Simulation summary

crystal  symmetry  functional  result  experiment
Si: the Si(001) surface with 2 P, 1 Si and 1 H added, structure c38a3d  -  Ours   (PBEsol)  energy relative to the starting structure 0.78 eV  -
H|Si1Ge1|H at +0.27% strain with 19.35×10¹² holes per cm²  -  Quantum ESPRESSO (PBE, charged gate)  band gap change due to the Stark effect -34 meV; gate voltage Vg -1.54 V; capacitance-equivalent thickness t_CET 1.77 nm  -
Li₂MoO₄  Pnma  DFT (r2SCAN)  self-trapping energy of the hole polaron 0.72 eV; depth of the hole polaron level 1.84 eV  -
TlSbF₆  R-3  hybrid DFT (HSE06)  theoretical direct band gap 5.89 eV  -
ScMg₃  I-43m  DFT (PBE)  ΔEf 0.00 eV/atom  -
Cu2Te5I2  P-3m1  r²SCAN+rVV10  theoretical E_gap 0.00 eV  -
AcPdGaSi₂ (101) surface  I4mm  DFT (r2SCAN)  surface formation energy 1.09 J/m2  -
LiGaSe₂  I-42d  HSE06+D3  mean atomic volume 22.1 Å³ per atom  LiGaSe2 (Pna21): volume = 22.98 Å³/atom (diffraction)
SrBe3O4  P-62c  r²SCAN+rVV10  net magnetic moment μ 0.00 μ_B/atom  -
AlO(OH)  Cmc2₁  DFT (r2SCAN)  mean atomic volume 8.0 Å³ per atom  volume = 8.16 Å³/atom (diffraction)
A15 Mo₃Sn  Pm-3n  DFT (PBEsol)  mean atomic volume 16.2 Å³ per atom  -
Mg3NF3  Pm-3m  hybrid DFT (HSE06)  theoretical direct band gap 5.41 eV  -